First-principles data

rutile titanium dioxide in P42/mnm, (001)-plane biaxial strain: +0.5%; GGA-PBEsol; calculated smallest direct gap: 1.839 eV [measured: unstrained TiO2 (rutile, P42/mnm): smallest direct gap = 3.2 eV]
cubic perovskite calcium hafnate in Pm-3m; r²SCAN; calculated smallest direct gap: 4.595 eV
wurtzite copper hydride, (10-10)-plane biaxial strain: -1%; GW (G0W0@PBEsol); calculated smallest direct gap: 1.669 eV
Al8PAs7 in Pm; HSE06; calculated smallest direct gap: 2.150 eV
CaSrTi2O6 in P4mm; revPBE; calculated smallest direct gap: 2.494 eV
MgZnSnO4 in Imma, at 6 GPa; HSE06@PBE; calculated smallest direct gap: 3.515 eV
Pb2TiSnO6 in Pmm2; GW (G0W0@PBE); calculated smallest direct gap: 3.715 eV
ScGaO3 in P63/mmc, (0001)-plane biaxial strain: +2%; r2SCANh; calculated smallest direct gap: 4.535 eV
hexagonal molybdenum ditelluride, +3.6% [1-100] uniaxial strain; r2SCAN+rVV10; calculated smallest direct gap: 0.987 eV [measured: MoTe2 (P63/mmc): smallest direct gap = 1.06 eV (roughly, as the A exciton's energy, at an unstated temperature, by spectroscopic ellipsometry, on exfoliated multilayer flakes)]
zirconium disulfide in P-3m1; HSEsol; calculated smallest direct gap: 2.232 eV
GaAlSb2 in R3m, -4.5% uniaxial strain along [11-20], other dimensions held; PBE0@PBE; calculated smallest direct gap: 1.635 eV
ordered Mg0.5Zn0.5O in P3m1, (0001)-plane biaxial strain: +0.8%; GLLB-SC; calculated smallest direct gap: 3.856 eV [measured: Mg0.5Zn0.5O (alloy, P63mc): band gap = 4.5 eV (film)]
CuAu-ordered Ga2PAs in P-4m2; HSE06; calculated smallest direct gap: 1.823 eV [measured: GaP0.5As0.5 (alloy, F-43m): smallest direct gap = 2.04 eV (polycrystal, 1e+17 carriers per cm³, 300 K, electroreflectance)]
Ca2WTeO8 in I-4; HSE06@PBE; calculated smallest direct gap: 4.835 eV
MgCd2S3 in P63mc, +1% biaxial strain in the (10-10) plane; HSE06@PBE; calculated smallest direct gap: 2.411 eV
rutile-type nickel(II) fluoride, +0.8% [110] uniaxial strain; GGA-PBEsol; calculated smallest direct gap: 1.109 eV [measured: unstrained NiF2 (P42/mnm): band gap = 9.0 eV]
InAl2As3 in Imm2; GW (G0W0@PBEsol); calculated smallest direct gap: 1.611 eV
ScInO3 in P63/mmc; HSEsol; calculated smallest direct gap: 3.599 eV
Cu2Al2S3Se in C2; MS2; calculated smallest direct gap: 1.855 eV
Ca2ZrTiO6 in Fm-3m; GGA-PBE; calculated smallest direct gap: 2.445 eV
HgSWO6 in P-421m; rev-vdW-DF2; calculated smallest direct gap: 1.803 eV
KYHf2O6 in P4/mmm, constrained to the KLaHf2O6 lattice; PBE0; calculated smallest direct gap: 5.742 eV
ordered Hf0.5Zr0.5O2 in P-4m2, P = 6 GPa; GW (G0W0@PBE); calculated smallest direct gap: 6.059 eV
ordered Cd0.5Zn0.5Se in P63mc, (0001) in-plane biaxial strain of +3%, no out-of-plane cell relaxation; HSE06@PBE; calculated smallest direct gap: 1.498 eV [measured: unstrained Cd0.5Zn0.5Se (alloy, F-43m): band gap = 2.1 eV (experimental value quoted from Adachi's 2009 compilation)]